Simulation summary

PbSbO2I (Cmcm), (100)-oriented surface, thickness t = 8.6 Å
functional: GGA-PBEsol
ionization potential: 5.9 eV

Rb4PbBr6 (R-3c), indium dopant on a lead site, substitution level 1/4
functional: PBE0
calculated widest gap near the Fermi level: 2.086 eV
calculated gap between filled and empty levels: 1.673 eV
net spin moment of the cell: 1 μB
largest spin moment on one atom: 0.406 μB

rhombohedral LaGaO3 (R-3c)
functional: SCAN+rVV10
volume: 12 Å³/atom
expt.: volume = 11.91 Å³/atom (diffraction)

Sc2S (P4/nmm)
functional: DFT-LDA
calculated band gap: 0.0 eV

MoRu3Si2 (P4/mmm), (101) surface, 11.0 Å film
functional: HSE
density of states within about 0.2 eV of the Fermi level: 0.414 states/eV per atom

HfVSnS6 (Cm)
functional: HSE06+D3(BJ)
largest spin moment on one atom: 1.091 μB

MgInAlO4 (Cm), silicon dopant on an aluminum site (4-fold site), substitution level 1/4
functional: r²SCAN
remark: doubtful
net spin moment of the cell: 0.125 μB
largest spin moment on one atom: 0.015 μB

barium zinc oxide (BaZnO2) (Pna21), (010)-oriented surface, thickness t = 11.0 Å
functional: r²SCAN
calculated smallest direct gap: 2.656 eV

Au2Cu3 (R-3m)
functional: GGA-PBEsol
density of states within about 0.4 eV of the Fermi level: 0.301 states/eV per atom

La2MnRh3Sb4 (C222)
functional: GGA-PBEsol
density of states within about 0.4 eV of the Fermi level: 0.580 states/eV per atom
spin polarisation near the Fermi level: -4.21 %
largest spin moment on one atom: 3.421 μB

Ta2MnAu9 (P4/mmm)
functional: GGA-PBEsol
magnetic moment: 0.4 μB/atom

Ta2Nb3Ru5 (P2/m), neutral tantalum vacancy defect, 30-atom host supercell
functional: r²SCAN
density of states within about 0.4 eV of the Fermi level: 0.656 states/eV per atom

Zr2MoGe6 (C222), (001)-oriented surface, thickness t = 20.6 Å
functional: r²SCAN+SOC
remark: doubtful: it includes the strain energy of another functional's geometry
surface energy: 1.5 J/m2

hexagonal perovskite Ba5Ta4O15, rhenium dopant on a tantalum site (3-fold site), substitution level 1/4
functional: DFT-LDA
remark: doubtful: it includes the strain energy of another functional's geometry
substitution energy: 5.4 eV

TiPt3Se8 (P2/m)
functional: r²SCAN+rVV10
remark: doubtful: it includes the strain energy of another functional's geometry
formation energy: -0.6 eV/atom

Ba5Sr4Ca4 (P-1), neutral barium self-interstitial, 26-atom host supercell
functional: r²SCAN
remark: doubtful: the cells may differ in a second way, such as a distortion that only some of them made, so their differences needn't come from the stated change
density of states within about 0.4 eV of the Fermi level: 1.343 states/eV per atom

MgCd2HgS4 (P3m1), neutral magnesium vacancy defect, 32-atom host supercell
functional: HSE
remark: doubtful
net spin moment of the cell: 1.999 μB

lanthanum orthovanadate (LaVO4) (I41/a), (001)-oriented surface, thickness t = 5.9 Å
functional: DFT-LDA
electron affinity: 3.8 eV

NbFe4Pt5 (P4/mmm), (110) surface, 7.7 Å film
functional: HSE
remark: doubtful
work function: 4.6 eV

YSc2Pd4In (R-3m), (10-10)-oriented surface, thickness t = 6.7 Å
functional: MACE-MPA-0 (machine-learned potential)
surface energy: 1.1 J/m2

iron(III) vanadate-IV
functional: TASK
remark: not the ground state
magnetic moment: 0.8 μB/atom

SrNi2Ge (R-3m), (11-20)-oriented surface, thickness t = 6.1 Å
functional: r²SCAN
work function: 3.3 eV

CuBiO3 (P21/c), (001)-oriented surface, thickness t = 8.4 Å
functional: HISS
ionization potential: 6.8 eV

CuAl2AsSe2 (I-4m2), (100)-oriented surface, thickness t = 5.9 Å
functional: r²SCAN
remark: doubtful
work function: 4.8 eV

MgCu5 (C2/m), (110) surface, 10.0 Å film
functional: HSEsol
remark: doubtful: it includes the strain energy of another functional's geometry
surface energy: 1.6 J/m2

FeAg2ZnO4 (P2/m), neutral silver vacancy defect (site 1 of 2), 32-atom cell, μi = μi(pure element)
functional: GGA-PBEsol
remark: doubtful
formation energy: 0.9 eV

dimagnesium silicate (Mg2SiO4) (Fd-3m), hafnium dopant on a magnesium site, substitution level 1/8
functional: PET-OMat-S+D3(BJ) (machine-learned potential)
substitution energy: 2.8 eV

Ba2NH (P-3m1), (11-20) surface, 9.6 Å film
functional: GGA-PBEsol
ionization potential: 2.0 eV

molybdenum diarsenide (MoAs2) (Cmc21), (110)-oriented surface, thickness t = 9.3 Å
functional: GGA-PBEsol
density of states within about 0.2 eV of the Fermi level: 0.636 states/eV per atom

BaTa2O6 (P4/mmm), neutral O vacancy (4-fold site), 36-atom cell
functional: r²SCAN
mean outward shift of the defect site's first shell of neighbours: 0.070 Å
largest shift of a host atom: 0.114 Å

Ca2Pd6Sb3 (P-62m)
functional: OFR2
calculated band gap: 0.0 eV

BaZn2AlSn (I4mm), (100)-oriented surface, thickness t = 6.9 Å
functional: PET-MAD-S 1.6 (machine-learned potential)
surface energy: 0.8 J/m2